When SnGeSi2O8 (space group Pmmm) is calculated with DFT (LDA), the CBM effective mass is 0.32 m_0. When InGa3N3Sb (space group P3m1) ((0001)-plane biaxial strain: -1.6%) is calculated with rVV10, the lattice parameter along the a axis is 3.194 Å, the lattice parameter c is 14.68 Å, the theoretical density is 6.247 g/cm^3, the ⟨dNN⟩ is 2.099 Å, the shortest In–X distance (X in the first shell) is 2.268 Å and the longest In bond length in the first coordination shell is 2.268 Å. We ran GW (G0W0 from PBE) on gallium(II) sulfide (GaS) (space group P-6m2) (in the unit cell of GaSe) and found that its theoretical lowest direct bandgap is 1.759 eV. In experiments on unstrained GaS (P63/mmc), the smallest direct gap is 2.92 eV (modulated reflectance at room temperature). When WTiO4 (space group Cmmm) ([010]–[100] shear strain: +4.5%) is calculated with PET-OMat-S (machine-learned potential) (remark: doubtful: it relaxed to a cell whose proportions differ from the given one's by over 8%), the E(ε) − E(0) is 2.827 meV per atom and the shearing stress is 1.763 GPa. When InGaScAlO6 (space group Cm) (+0.75% biaxial strain in the (001) plane) is calculated with MACE-MPA-0 (machine-learned potential), the cell volume per atom is 12.3 Å³/atom. When Pb2HfZrO6 (space group I4mm) (-1% biaxial strain in the (110) plane) is calculated with DFT (r2SCAN), the cell volume per atom is 14.2 Å³/atom. When a 2D slab of zinc tungstate (ZnWO4) (biaxially strained in plane by -1%) is calculated with DFT (LDA), the theoretical lowest direct bandgap is 3.698 eV. When ordered Hf0.5Zr0.5O2 (space group P-4m2) (uniaxially strained by -1.6% along [110]) is calculated with DFT (LDA), the theoretical E_gap is 4.20 eV. When PbGe5C2 (space group P3m1) is calculated with GFN1-xTB (tight binding), the C33 is 104.8 GPa and the C44 is 2.33 GPa. When GaAl6As7 (space group R3m) is calculated with GFN1-xTB (tight binding), the cell volume per atom is 22.0 Å³/atom. We ran HSE06@PBE on a 2D slab of gallium(II) telluride (GaTe) and found that its theoretical lowest direct bandgap is 2.287 eV. We ran DFT-PBEsol on PtNiGeSi (space group Pmc21) ((001)-plane biaxial strain: -1%) and found that its longest Si bond length in the first coordination shell is 2.479 Å and its (001) out-of-plane strain is 1.011 %. We ran PET-OMat-S (machine-learned potential) on ordered NiSe0.5S0.5 (space group P-6m2) (remark: without LO-TO splitting) and found that its ω_max(Γ) is 224 cm⁻¹. We ran DFT-PBEsol on NiCoB2 (space group P21/m) (-1% uniaxial strain along [100]) and found that its longest Co bond length in the first coordination shell is 2.135 Å and its average lateral strain is 0.334 %. We ran HSE06@PBE on thortveitite-type cadmium pyroarsenate (space group C2/m) (uniaxially strained by -3.6% along [001]) and found that its theoretical E_gap is 3.41 eV. We ran SevenNet-l3i5 (machine-learned potential) on HfSi3C4 (space group P3m1) (under 6 GPa) and found that its cell volume per atom is 11.5 Å³/atom. We ran DFT-PBEsol on Th2InH4 (space group I4/mcm) (in the unit cell of Th2AlH4) and found that its C33 is 236.6 GPa, its C44 is 72.53 GPa, its Poisson's ratio (Hill) is 0.255, its polycrystalline longitudinal sound velocity is 4.558 km/s, its shear sound speed (polycrystalline) is 2.614 km/s and its Debye temperature (elastic) is 366.3 K. When CoNiCu (space group P3m1) is calculated with DFT-PBE, the DOS within ~0.2 eV of EF is 1.111 states/eV per atom, the average band velocity magnitude at EF is 2.968 10⁵ m/s, the spin polarization near the Fermi level is -68.27 % and the maximum atom-resolved spin moment is 1.695 μ_B. When lanthanum monotelluride (LaTe) (space group P63/mmc) is calculated with DFT-PBE, the E_form is -1.52 eV per atom. In experiments on LaTe (Fm-3m), the formation enthalpy is -279.2 kJ/mol (298 K, Knudsen effusion mass spectrometry). We ran DFT-PBE on Ti4IrCo6Ge6 (space group Im-3m) and found that its maximum atom-resolved spin moment is 0.000 μ_B. We ran DFT-PBEsol on silicon dioxide (SiO2) (space group P6422) ((0001)-plane biaxial strain: -1.6%) and found that its cell volume per atom is 13.6 Å³/atom. Measurements on unstrained SiO2 (P6222) find a volume of 13.23 Å³/atom (diffraction). When GeSnSSe (space group P4/mmm) is calculated with DFT-PBE, the theoretical density is 5.241 g/cm^3, the ⟨dNN⟩ is 2.871 Å, the lattice parameter along the a axis is 4.060 Å, the lattice parameter c is 5.811 Å and the mean distance d_avg of the 6 nearest atoms from the Ge site is 2.883 Å. We ran DFT (LDA) on Y2ScGaN4 (space group R-3m) and found that its E_form is -1.60 eV per atom. We ran DFT-PBE on GaAlS3 (space group Cc) ((001)-plane biaxial strain: +0.75%) and found that its theoretical lowest direct bandgap is 2.322 eV.